1. PdPtTe2 [P-3m1]: DFT-PBE density of states within about 0.2 eV of the Fermi level 0.546 states/eV per atom, shear modulus (Hill average) 20.96 GPa, Young's modulus (Hill average) 58.87 GPa, elastic constant C11 134.9 GPa, elastic constant C12 98.87 GPa, elastic constant C13 78.79 GPa
2. Ca2ZnO2Cl2 [I4/mmm]: PBEsol+D3 theoretical band gap 2.10 eV
3. ordered InTe0.25Se0.25S0.5 [P3m1]: PBE+D3(BJ) volume 29.2 Å³/atom
4. K2MgH4 [I4/mmm], +3.6% equibiaxial strain in (001): GW (G₀W₀@PBE) theoretical smallest direct gap 6.129 eV
5. In2PSb [P4/mmm]: DFT (LDA) density of states within about 0.2 eV of the Fermi level 0.558 states/eV per atom, mean Fermi velocity 7.840 10⁵ m/s
6. CsICl2 [R-3m], applied [0001]–[1-100] shear of +3%: PBE+D3 energy relative to the unstrained cell 0.662 meV/atom, shear stress 0.186 GPa
7. ordered In0.75Ga0.25Sb0.25As0.75 [Pm]: PET-OMAD-S (machine-learned potential) lowest optical phonon at the zone centre (negative if imaginary) 28.43 cm⁻¹
8. ordered Cd0.5Hg0.5S0.75Se0.25 [Cm]: SevenNet-l3i5 (machine-learned potential) lowest optical phonon at the zone centre (negative if imaginary) 24.63 cm⁻¹
9. LiPF4 [P-43m]: HSE06@PBE theoretical smallest direct gap 4.809 eV
10. ordered Hf0.5Zr0.5 [P-6m2], +1.5% equibiaxial strain in (0001): DFT-PBEsol volume 22.5 Å³/atom
11. ordered GaP0.5As0.5 [P3m1], using the In2PAs cell parameters: r2SCAN+D4 lowest optical phonon at the zone centre (negative if imaginary) 56.18 cm⁻¹
12. WTe2, sheet: DFT-r2SCAN theoretical smallest direct gap 1.121 eV
13. Gd5Ni2Al2 [Pbam]: PBE+U lattice constant a 7.142 Å, lattice constant b 14.25 Å, lattice constant c 4.170 Å
14. LiAgTa2O6 [R3]: MACE-MPA-0 (machine-learned potential) bulk modulus 113 GPa
15. ordered Ga0.5Al0.5N [Pmc2_1]: DFT-PBE theoretical band gap 3.05 eV
16. InGa3Al2N6 [Cm]: PET-OMat-S (machine-learned potential) (remark: without LO-TO splitting) top optical phonon 721 cm-1
17. CaScBiTe2Se2 [P2/m]: optB88-vdW (remark: doubtful) mean electron mass 0.50 m_e
18. ordered Mg0.4Cd0.6Se0.2Te0.8 [Cm], [010] axis strained uniaxially by -1.5%: DFT-PBE longest distance from Cd to its first shell of neighbours 2.869 Å, mean transverse strain 0.501 %
19. Au2AgSn [P-6m2]: DFT-PBE energy of formation 0.08 eV/atom
20. NaBiS2 [I4_1/amd], -1% equibiaxial strain in (001): DFT-PBEsol strain normal to the (001) plane 0.449 %
21. ordered W0.5Mo0.5N [Pmm2], -2% equibiaxial strain in (100): optB86b-vdW volume 9.9 Å³/atom
22. AlAsO4 [P3_221]: PBE+D3(BJ) (remark: doubtful) hole mass (harmonic mean over directions) 3.917 m_e
23. NiSBr, ultrathin sheet, using the CrSBr cell parameters: DFT (LDA) work function 5.53 eV
24. Ti3TaCo12 [R-3m]: DFT (LDA) energy of formation -0.32 eV/atom
25. trigonal Se [P3121]: HSE06@PBE theoretical band gap 1.68 eV; vs experimental value: band gap = 1.79 eV
26. KCNTe [Pbcm]: vdW-DF lowest optical phonon at the zone centre (negative if imaginary) 24.05 cm⁻¹
27. GeSi5 [I-4m2], biaxially strained by -1.5% in the (110) plane, cell otherwise fixed: PET-MAD-S 1.6 (machine-learned potential) (remark: without LO-TO splitting) top optical phonon 517 cm-1
28. MgTe [P6_3mc]: DFT-PBEsol theoretical smallest direct gap 2.362 eV; vs experimental value: MgTe (F-43m): band gap = 3.67 eV (2 K)
29. NbSe2, ultrathin sheet, biaxial in-plane strain ε = +1%: DFT-PBE mean distance to the nearest neighbour 2.623 Å, height between the outermost atoms 3.335 Å, shortest distance from Se to its first shell of neighbours 2.623 Å, longest distance from Se to its first shell of neighbours 2.623 Å
30. Mo3SnS8 [Pmm2]: PBE+D3(BJ) (remark: doubtful: the average over energy may be far from the value at the Fermi level itself, and can even change the other way) density of states within about 0.4 eV of the Fermi level 0.218 states/eV per atom
31. CaSrRu2O6 [Imm2]: DFT-PBE net moment 0.39 μB/atom
32. HfVSe4, ultrathin sheet: DFT-PBE density of states within about 0.2 eV of the Fermi level 0.685 states/eV per atom, largest spin moment on one atom 0.001 μB